Crystal	Symmetry	System	Functional	Atomic volume [Å3/atom]	experimental value
hexagonal ordered YTe0.5S0.5	P63/mmc, #194	-	PBEsol	23.9	-
tetragonal Sr2PtAuGa12	I4/mmm, #139	-	r2SCAN+SOC	19.7	-
monoclinic C6Cl2N2S4	P21/c, #14	-1.2% equibiaxial strain in (001)	r2SCAN+D4	16.4	unstrained C6Cl2N2S4 (P21/c): volume = 16.90 Å³/atom (293 K, diffraction)
SbIn3S4Te2	Cm	+1.6% uniaxial strain along [001]	PET-OMAD-S+D3(BJ) (machine-learned potential)	29.1	-
tetragonal SrAuAl2Ge	I4mm, #107	at 1.5 gigapascals	r²SCAN	20.5	-
tetragonal Mn8Co10NiPd	I4/mmm, #139	at 5 gigapascals	MACE-MPA-0 (machine-learned potential)	11.6	-
tetragonal carbon dioxide (CO2)	P42/mnm, #136	at 2 gigapascals	HSE06+D3	12.9	CO2 (Pa-3) at ambient pressure: volume = 14.82 Å³/atom (150 K, diffraction)
MgBeSnPbAs4	P1	-	PBEsol	25.2	-